DFT results

crystal; symmetry; case; method; remark; result; measured
tetragonal MgBeSe2 (magnesium beryllium selenide); I-42d, tetragonal; (110) surface plane, 10.0 Å film; r²SCAN; -; electron affinity 2.94 eV; -
rhombohedral ordered ScIn0.5Ga0.5O3; R-3, rhombohedral; -; PBEsol; -; formation energy -2.63 eV/atom; -
monoclinic HgPb2Br4 (mercury lead bromide); C2/m, monoclinic; (110) surface plane, 8.4 Å film; HSEsol; -; calculated smallest direct gap 3.220 eV; -
orthorhombic Zr4Ti3SnO16 (zirconium titanium tin oxide); Pmm2, orthorhombic; -; HSE06; -; calculated band gap 3.48 eV; -
orthorhombic BeMgGe2N4; Ama2, orthorhombic; -; LDA; doubtful: it includes the strain energy of another functional's geometry; formation energy -0.75 eV/atom; -
hexagonal Hf3Cu4Si2 (hafnium copper silicide); P-62m, hexagonal; -; r2SCAN+SOC; -; density of states within about 0.4 eV of the Fermi level 0.312 states/eV per atom; -
trigonal ordered WS0.5Se0.5Te; P3m1, trigonal; -; HSE06+D3(BJ); -; "calculated widest gap near the Fermi level 0.728 eV; calculated gap between filled and empty levels 0.728 eV"; -
MnCdAl4O8; F-43m; -; PBEsol; -; formation energy -2.59 eV/atom; -
monoclinic Y2Mo2Ge2C; C2/m, monoclinic; -; HSE06; -; calculated band gap 0.00 eV; -
RuPt14Pd; P4/mmm; neutral Pt vacancy (site 1 of 5), 32-atom cell; HSE06; -; density of states within about 0.4 eV of the Fermi level 1.028 states/eV per atom; -
orthorhombic BaPd2AsSb; Fmmm, orthorhombic; -; PBEsol; doubtful: it relaxed to a cell whose proportions differ from the given one's by over 8%; calculated band gap 0.00 eV; -
tetragonal Ti-Cu-Al compound TiCu2Al; P4mm, tetragonal; neutral titanium-site vacancy (site 3 of 3), 48-atom cell; PBEsol; -; density of states within about 0.4 eV of the Fermi level 0.567 states/eV per atom; -
InTe; R-3m; sheet, 3 layers; optB86b-vdW; -; electron affinity 4.43 eV; -
MgLaNi2P2; P-3m1; (11-20) surface, 7.9 Å film; r2SCAN+rVV10; -; work function 3.70 eV; -
monoclinic YInI6 (yttrium indium iodide); C2, monoclinic; two-dimensional structure, 1 layer; HSE06+D3; -; calculated smallest direct gap 2.772 eV; -
tetragonal CoAl2S4 (cobalt aluminum sulfide); I4_1/amd, tetragonal; substitutional germanium on the aluminum site, 1 in 8; r²SCAN; not the ground state; "lattice constant a 7.055 Å; lattice constant c 9.978 Å; mean distance from the doped site to its 6 nearest neighbours 2.462 Å; change in volume per atom 0.245 %"; -
hexagonal Mg-Co-Sn compound Mg6CoSn2; P-62m, hexagonal; substitutional copper on the magnesium site (13-fold site), 1 in 18; EV93; -; density of states within about 0.4 eV of the Fermi level 0.462 states/eV per atom; -
cubic strontium scandate; Fd-3m, cubic; substitutional cadmium on the scandium site, 1 in 8; r2SCAN+rVV10; -; substitution energy 8.18 eV; -
trigonal Mo3S5Se; P3m1, trigonal; substitutional bismuth on the molybdenum site (site 2 of 3), 1 in 12; r2SCAN+rVV10; -; "lattice constant a 3.264 Å; lattice constant c 18.60 Å; mean distance from the doped site to its 6 nearest neighbours 2.608 Å; change in volume per atom 3.462 %"; -
chalcopyrite magnesium silicon arsenide; -; substitutional selenium on the silicon site, 1 in 8; HSE06; -; "calculated widest gap near the Fermi level 0.684 eV; calculated gap between filled and empty levels 0.684 eV"; undoped MgSiAs2 (I-42d): band gap = 1.83 eV
trigonal RuIr2Si2 (ruthenium iridium silicide); P-3m1, trigonal; (11-20) surface plane, 11.9 Å film; vdW-DF-C09; -; density of states within about 0.2 eV of the Fermi level 0.724 states/eV per atom; -
tetragonal CaPt2GeSi(100) slab; P4/nmm, tetragonal; 6.4 Å film; r²SCAN; -; work function 4.13 eV; -
molybdenum(IV) oxide; -; thin film exposing the (110) face, about 10 Å thick, with S for the outermost O; optB88-vdW; -; work function 5.12 eV; -
orthorhombic ordered EuSe1.5S0.5; Imm2, orthorhombic; -; PBEsol; -; "density 6.320 g/cm³; mean distance to the nearest neighbour 2.664 Å; lattice constant a 4.084 Å; lattice constant b 12.92 Å; lattice constant c 5.705 Å; mean distance from Se to its nearest neighbour 2.664 Å"; -